Calculations on LiScO2 in P41212 with MACE-MPA-0 (machine-learned potential) yield a modulus of rigidity (Hill average) of 17.58 GPa, an isotropic Young's modulus in the Voigt–Reuss–Hill (VRH) scheme of 47.53 GPa, an elastic stiffness coefficient c11 of 64.74 GPa, an elastic stiffness coefficient c12 of 54.55 GPa, an elastic stiffness coefficient c13 of 37.57 GPa and an elastic stiffness coefficient c33 of 92.65 GPa. With PET-OMat-S (machine-learned potential), we obtain for hexagonal WMoRu6 in P-6m2, No. 187 a modulus of rigidity (Hill average) of 110.1 GPa, an isotropic Young's modulus in the Voigt–Reuss–Hill (VRH) scheme of 289.1 GPa, an elastic stiffness coefficient c11 of 392.1 GPa, an elastic stiffness coefficient c12 of 192.6 GPa, an elastic stiffness coefficient c13 of 168.9 GPa and an elastic stiffness coefficient c33 of 475.5 GPa. With GGA-PBE, we obtain for rock-salt InN in Fm-3m a modulus of rigidity (Hill average) of 95.22 GPa, an isotropic Young's modulus in the Voigt–Reuss–Hill (VRH) scheme of 238.2 GPa, an elastic stiffness coefficient c11 of 251.8 GPa, an elastic stiffness coefficient c12 of 113.1 GPa, an elastic stiffness coefficient c44 of 117.8 GPa and a Poisson's ratio (Voigt–Reuss–Hill average) of 0.251. With PET-MAD-S 1.6 (machine-learned potential), we obtain for cubic Zr4CN3 in Pm-3m, No. 221 a modulus of rigidity (Hill average) of 149.2 GPa, an isotropic Young's modulus in the Voigt–Reuss–Hill (VRH) scheme of 361.7 GPa, an elastic stiffness coefficient c11 of 484.1 GPa, an elastic stiffness coefficient c12 of 71.71 GPa, an elastic stiffness coefficient c44 of 119.9 GPa and a Poisson's ratio (Voigt–Reuss–Hill average) of 0.212. With MACE-MPA-0 (machine-learned potential), we obtain for trigonal YAgOTe in P3m1, No. 156 (remark: doubtful: it relaxed to a cell whose proportions differ from the given one's by over 8%) a modulus of rigidity (Hill average) of 10.16 GPa, an isotropic Young's modulus in the Voigt–Reuss–Hill (VRH) scheme of 28.73 GPa, an elastic stiffness coefficient c11 of 84.17 GPa, an elastic stiffness coefficient c12 of 63.22 GPa, an elastic stiffness coefficient c13 of 41.14 GPa and an elastic stiffness coefficient c33 of 63.16 GPa. With GGA-PBEsol, we obtain for tetragonal Hg3S2Se in I-4m2, No. 119 (constrained to the Cd3S2Se lattice) (remark: doubtful) a modulus of rigidity (Hill average) of 12.49 GPa, an isotropic Young's modulus in the Voigt–Reuss–Hill (VRH) scheme of 35.20 GPa, an elastic stiffness coefficient c11 of 88.43 GPa, an elastic stiffness coefficient c12 of 45.57 GPa, an elastic stiffness coefficient c13 of 59.88 GPa and an elastic stiffness coefficient c33 of 73.11 GPa. Calculations on monoclinic Na6ZnTl2 in C2/m, No. 12 with PET-MAD-S 1.6 (machine-learned potential) (remark: doubtful) yield a modulus of rigidity (Hill average) of 7.94 GPa, an isotropic Young's modulus in the Voigt–Reuss–Hill (VRH) scheme of 20.90 GPa, a Poisson's ratio (Voigt–Reuss–Hill average) of 0.316, a speed of sound (longitudinal, polycrystalline) of 2.736 km/s, a transverse wave speed c_T in a polycrystalline solid of 1.420 km/s and an elastic Debye temperature θ_D of 154.6 K. Calculations on MnFe2Ni9 in P4/mmm with MEAM (force field) yield a modulus of rigidity (Hill average) of 85.92 GPa, an isotropic Young's modulus in the Voigt–Reuss–Hill (VRH) scheme of 222.8 GPa, an elastic stiffness coefficient c11 of 266.8 GPa, an elastic stiffness coefficient c12 of 139.6 GPa, an elastic stiffness coefficient c13 of 139.7 GPa and an elastic stiffness coefficient c33 of 269.8 GPa. Calculations on cubic Li3Bi in Fm-3m with vdW-DF-C09 yield a modulus of rigidity (Hill average) of 24.67 GPa, an isotropic Young's modulus in the Voigt–Reuss–Hill (VRH) scheme of 58.35 GPa, an elastic stiffness coefficient c11 of 43.19 GPa, an elastic stiffness coefficient c12 of 24.39 GPa and an elastic stiffness coefficient c44 of 45.98 GPa. With RPBE, we obtain for monoclinic Ta2S5 in C2/m, No. 12 a modulus of rigidity (Hill average) of 13.35 GPa, an isotropic Young's modulus in the Voigt–Reuss–Hill (VRH) scheme of 34.67 GPa, a Poisson's ratio (Voigt–Reuss–Hill average) of 0.299, a speed of sound (longitudinal, polycrystalline) of 3.468 km/s, a transverse wave speed c_T in a polycrystalline solid of 1.858 km/s and an elastic Debye temperature θ_D of 194.5 K. With SevenNet-0+D3(BJ) (machine-learned potential), we obtain for trigonal CdHgSTe in P3m1, No. 156 a modulus of rigidity (Hill average) of 5.03 GPa, an isotropic Young's modulus in the Voigt–Reuss–Hill (VRH) scheme of 14.54 GPa, an elastic stiffness coefficient c11 of 51.98 GPa, an elastic stiffness coefficient c12 of 40.61 GPa, an elastic stiffness coefficient c13 of 35.69 GPa and an elastic stiffness coefficient c33 of 63.16 GPa. In experiments on SiC (F-43m), the shear modulus is 168.3 GPa (β, cubic), the Young's modulus is 440 GPa (3C), the C11 is 390 GPa (cubic), the C12 is 142 GPa (zinc blende (3C, beta), quoted earlier experiment) and the C44 is 250 GPa (3C). With PBEsol+D3, we obtain for 3C-SiC in F-43m, No. 216 a modulus of rigidity (Hill average) of 187.7 GPa, an isotropic Young's modulus in the Voigt–Reuss–Hill (VRH) scheme of 440.7 GPa, an elastic stiffness coefficient c11 of 394.8 GPa, an elastic stiffness coefficient c12 of 140.7 GPa and an elastic stiffness coefficient c44 of 243.7 GPa. Calculations on AlB2-type ThAl2 with MACE-MPA-0 (machine-learned potential) yield a modulus of rigidity (Hill average) of 60.12 GPa, an isotropic Young's modulus in the Voigt–Reuss–Hill (VRH) scheme of 147.0 GPa, an elastic stiffness coefficient c11 of 201.9 GPa, an elastic stiffness coefficient c12 of 53.14 GPa, an elastic stiffness coefficient c13 of 65.15 GPa and an elastic stiffness coefficient c33 of 87.30 GPa. With revPBE, we obtain for tetragonal In2AsSb in P-4m2, No. 115 (remark: doubtful) a modulus of rigidity (Hill average) of 20.92 GPa, an isotropic Young's modulus in the Voigt–Reuss–Hill (VRH) scheme of 53.37 GPa, an elastic stiffness coefficient c11 of 70.83 GPa, an elastic stiffness coefficient c12 of 18.17 GPa, an elastic stiffness coefficient c13 of 29.78 GPa and an elastic stiffness coefficient c33 of 59.33 GPa. With PET-OMAD-S (machine-learned potential), we obtain for hexagonal W3Mo5N8 in P-6m2, No. 187 a modulus of rigidity (Hill average) of 182.3 GPa, an isotropic Young's modulus in the Voigt–Reuss–Hill (VRH) scheme of 466.6 GPa, an elastic stiffness coefficient c11 of 545.2 GPa, an elastic stiffness coefficient c12 of 236.5 GPa, an elastic stiffness coefficient c13 of 242.1 GPa and an elastic stiffness coefficient c33 of 664.2 GPa. Calculations on cubic Ca6AuSiN2 in Fm-3m, No. 225 with MACE-MPA-0 (machine-learned potential) yield a modulus of rigidity (Hill average) of 34.63 GPa, an isotropic Young's modulus in the Voigt–Reuss–Hill (VRH) scheme of 86.03 GPa, an elastic stiffness coefficient c11 of 94.76 GPa, an elastic stiffness coefficient c12 of 35.99 GPa, an elastic stiffness coefficient c44 of 38.66 GPa and a Poisson's ratio (Voigt–Reuss–Hill average) of 0.242. Calculations on tetragonal NbTi3Al4 in P4/mmm, No. 123 with PET-OMAD-S (machine-learned potential) yield a modulus of rigidity (Hill average) of 64.75 GPa and an isotropic Young's modulus in the Voigt–Reuss–Hill (VRH) scheme of 163.1 GPa. Calculations on trigonal GeSSe in P3m1, No. 156 with PBE+D3(BJ) yield a modulus of rigidity (Hill average) of 22.92 GPa, an isotropic Young's modulus in the Voigt–Reuss–Hill (VRH) scheme of 57.56 GPa, an elastic stiffness coefficient c11 of 126.9 GPa, an elastic stiffness coefficient c12 of 48.30 GPa, an elastic stiffness coefficient c13 of 14.12 GPa and an elastic stiffness coefficient c33 of 33.76 GPa. With GGA-PBE, we obtain for rhombohedral ZnPtF6 in R-3, No. 148 (constrained to the NiPtF6 lattice) a modulus of rigidity (Hill average) of 24.43 GPa, an isotropic Young's modulus in the Voigt–Reuss–Hill (VRH) scheme of 61.48 GPa, an elastic stiffness coefficient c11 of 65.62 GPa, an elastic stiffness coefficient c12 of 13.20 GPa and an elastic stiffness coefficient c13 of 40.86 GPa. With PET-OMat-S (machine-learned potential), we obtain for FeNiB8 in C2/m a modulus of rigidity (Hill average) of 123.6 GPa, an isotropic Young's modulus in the Voigt–Reuss–Hill (VRH) scheme of 314.7 GPa, a Poisson's ratio (Voigt–Reuss–Hill average) of 0.273, a speed of sound (longitudinal, polycrystalline) of 9.464 km/s, a transverse wave speed c_T in a polycrystalline solid of 5.286 km/s and an elastic Debye temperature θ_D of 893.2 K. With PET-OMat-S (machine-learned potential), we obtain for tetragonal Zn2STe in P-4m2, No. 115 a modulus of rigidity (Hill average) of 25.52 GPa, an isotropic Young's modulus in the Voigt–Reuss–Hill (VRH) scheme of 65.72 GPa, an elastic stiffness coefficient c11 of 96.76 GPa, an elastic stiffness coefficient c12 of 19.98 GPa, an elastic stiffness coefficient c13 of 39.22 GPa and an elastic stiffness coefficient c33 of 74.17 GPa. In the lab, Sn (I41/amd) shows a Young's modulus of 54.3 GPa (polycrystal, 291 K, cast, static or longitudinal vibrations). In the lab, Sn (β (tetragonal), I41/amd) shows a shear modulus of 20.6 GPa. With PET-MAD-S 1.6 (machine-learned potential), we obtain for cubic Sn in Pm-3m, No. 221 a modulus of rigidity (Hill average) of 24.92 GPa, an isotropic Young's modulus in the Voigt–Reuss–Hill (VRH) scheme of 63.09 GPa, an elastic stiffness coefficient c11 of 106.6 GPa, an elastic stiffness coefficient c12 of 14.15 GPa and an elastic stiffness coefficient c44 of 16.05 GPa. With MACE-MPA-0 (machine-learned potential), we obtain for orthorhombic Re3Ru5 in Pmm2, No. 25 a modulus of rigidity (Hill average) of 179.3 GPa and an isotropic Young's modulus in the Voigt–Reuss–Hill (VRH) scheme of 461.0 GPa. Calculations on rhombohedral Hf3Nb2N5 in R-3m, No. 166 with PET-OMat-S (machine-learned potential) yield a modulus of rigidity (Hill average) of 121.8 GPa, an isotropic Young's modulus in the Voigt–Reuss–Hill (VRH) scheme of 316.3 GPa, an elastic stiffness coefficient c11 of 417.6 GPa, an elastic stiffness coefficient c12 of 163.8 GPa, an elastic stiffness coefficient c13 of 208.2 GPa and an elastic stiffness coefficient c33 of 363.2 GPa.